At the DFT (PBE) level, rhombohedral LiBiO₃ (space group R3̄c, No. 167) shows a volume of 12.4 Å³ per atom.
At the PET-OMat-S+D3(BJ) (machine-learned potential) level, YSc2N3 (space group P-3m1) (-2% uniaxial strain along [0001]) shows a volume of 12.1 Å³ per atom.
At the DFT (PBE) level, rhombohedral LuFeCrO₄ (space group R3m, No. 160) shows a volume of 12.3 Å³ per atom.
At the DFT (PBEsol) level, tetragonal HfMoC₂O₈ (space group I4̄m2, No. 119) (at a pressure of 1.5 GPa) shows a volume of 9.0 Å³ per atom.
According to DFT (PBEsol), tetragonal TiRuIrAl (space group P4mm, No. 99) (at a pressure of 3 GPa) has a volume of 13.7 Å³ per atom.
At the PBE+U level, BaCoC2O6 (space group C2/m) shows a volume of 12.7 Å³ per atom.
At the DFT-LDA level, hexagonal Ni₃AgBi (space group P6̄m2, No. 187) shows a volume of 15.2 Å³ per atom.
According to Stillinger-Weber (force field), zinc-blende GaN (+0.8% (001) biaxial strain) has a volume of 11.6 Å³ per atom. In the lab, unstrained GaN (P63mc) shows a volume of 11.52 Å³/atom (diffraction).
According to DFT (PBEsol), CaN2 (space group I4/mmm) has a volume of 12.4 Å³ per atom.
According to DFT (PBEsol), trigonal Ga₂NP (space group P3m1, No. 156) (at a pressure of 2.5 GPa) has a volume of 15.2 Å³ per atom.
According to PET-MAD-S 1.6 (machine-learned potential), WVC2 (space group Pmm2) has a volume of 9.9 Å³ per atom.
At the PBE+U level, Eu2ZnO3 (space group C2/c) shows a volume of 15.7 Å³ per atom.